Computed values

formula, space group, case, theory, remark, result, expt.
magnesium cadmium zinc selenide (Mg3Cd2ZnSe6), "P3m1, no. 156", -, PBEsol, -, V/N 26.2 Å3/atom, -
BeZn4SeTe4, "Imm2, no. 44", "(100) biaxial strain, ε∥ = +1.5%, ε⊥ = 0", HSE06, -, calculated minimum direct band gap 2.223 eV, -
Cu3Si (tricopper silicide), "P4/mmm, no. 123", -, MACE-MPA-0 (machine-learned potential), -, E_f 0.04 eV per atom, Cu3Si (phase not stated): formation enthalpy -13.6 kJ/mol
Cs2KRbAgAuP2, "P1, no. 1", -, rMGGAC, doubtful, conduction-band effective mass 0.36 m_e, -
delafossite copper gallium oxide, -, "(10-10) biaxial strain, ε∥ = +1%, ε⊥ = 0", GW (G0W0@PBEsol), -, calculated minimum direct band gap 2.922 eV, "unstrained CuGaO2 (Pna21): band gap 1.47 eV (powder, diffuse reflectance absorption edge)"
ordered Cd0.25Zn0.75S0.75Te0.25, "Cm, no. 8", -, WC, doubtful, orientationally averaged effective hole mass (harmonic average) 0.443 m_e, -
strontium tin oxide (Sr6SnO8), "Fm-3m, no. 225", -, r²SCAN, -, a-axis length 10.13 Å; calculated density 4.929 g/cm³; mean distance to the closest neighbouring atom 2.347 Å, -
SrSnO3 (strontium stannate), "Cmcm, no. 63", +0.8% [100] uniaxial strain, PBEsol, -, E_strained − E_unstrained 0.755 meV per atom; longitudinal stress in uniaxial tension (+) or compression (−) 2.292 GPa, -